DFT results

* Hg2Ge2P3As [C2]: r²SCAN+rVV10 formation energy 0.00 eV per atom
* ordered Cd0.25Hg0.75S0.25Se0.25Te0.5 [Cm]: Stillinger-Weber (force field) bulk modulus 49 GPa
* rock-salt TiN [Fm-3m]: BEEF-vdW density of states within about 0.4 eV of the Fermi level 0.439 states/eV per atom
* In5AlN6 [R3]: r2SCAN calculated smallest direct gap 0.610 eV
* Ni2Ga2Al [P-3m1]: r2SCAN volume 13.5 Å³ per atom
* NaBaAs [F-43m], on the lattice of NaBaSb: PBEsol+SOC calculated band gap 0.56 eV
* ordered Sr0.5Ca0.5S [R-3m], +3% biaxial strain in the (10-10) plane: AM05 volume 25.8 Å³ per atom
* Nb2WSi6 [C222]: HSE06 calculated band gap 0.00 eV
* AuAl3P4 [P3m1]: HSE06 calculated band gap 0.00 eV
* MgZn2SeTe2 [Imm2]: PBEsol volume 27.5 Å³ per atom
* Hf2ZrPtSe7Te [Pm]: HSE12 (remark: doubtful: it includes the strain energy of another functional's geometry) energy of mixing from Hf2Zr2Se7Te and Hf2Pt2Se7Te in the Pm structure 25.81 meV/atom
* PtAl4Si [P4/mmm]: r²SCAN+rVV10 volume 17.3 Å³ per atom
* TaTiW2 [P2/m]: PBEsol lowest optical phonon at the zone centre (negative if imaginary) 125.2 cm⁻¹, electron-phonon coupling constant λ 0.665, electrons' mean free path at 300 K 4.511 nm
* ordered Cd0.25Hg0.75Te [I-42m], +4.5% shear strain between [001] and [110]: PBEsol (remark: without LO-TO splitting) highest zone-center phonon 150 cm⁻¹
* NbVW [I4mm], on the lattice of VCrW: PBEsol density of states within about 0.2 eV of the Fermi level 0.746 states/eV per atom, mean Fermi velocity 6.005 10⁵ m/s
* Ti5MoCo4 [P4/mmm], +1.5% biaxial strain in the (110) plane: HSE06 density of states within about 0.2 eV of the Fermi level 0.676 states/eV per atom, energy relative to the unstrained cell 5.097 meV/atom, mean in-plane stress, positive in tension 4.040 GPa
* strontium pyrotantalate [Cmcm], +1.12% shear strain between [100] and [001]: RS-DDH calculated band gap 5.17 eV; vs measured: unstrained Sr2Ta2O7 (Cmcm): band gap = 4.6 eV
* KBeAs [P-6m2]: r2SCAN density 3.001 g/cm³, mean distance to the nearest neighbour 2.639 Å, lattice constant a 3.875 Å, lattice constant c 5.235 Å, mean distance from the As site to its 3 nearest neighbours 2.237 Å
* BaSr3Sn2Te6 [Cm]: r2SCAN hole mass (harmonic mean over directions) 0.524 m_e, shear modulus (Hill average) 20.79 GPa, Young's modulus (Hill average) 51.71 GPa, highest zone-centre vibration of the computed cell 147.2 cm⁻¹, energy of mixing from Ba2SnTe3 and Sr2SnTe3 in the P-3m1 structure 2.521 meV/atom, Poisson's ratio (Hill average) 0.244
* Ba6Sr2CaZn3 [Cmm2]: HSE06 calculated band gap 0.00 eV
* TaW5 [Cmmm]: PBEsol density of states within about 0.2 eV of the Fermi level 0.369 states/eV per atom, shear modulus (Hill average) 142.4 GPa, Young's modulus (Hill average) 369.5 GPa, Drude plasma energy (mean over directions) 6.868 eV, resistivity times mean free path, ρλ (mean over directions) 9.706 10⁻¹⁶ Ω m², Poisson's ratio (Hill average) 0.298
* Cu2CdSiSTe2Se [Cm], +1.2% shear strain between [100] and [010]: PBEsol lowest optical phonon at the zone centre (negative if imaginary) 40.61 cm⁻¹
* BaNiZnCl6 [P312]: HSE06 (remark: doubtful) electron effective mass 4.32 electron masses
* HgGeF6 [R-3]: HSE06 formation energy -2.19 eV per atom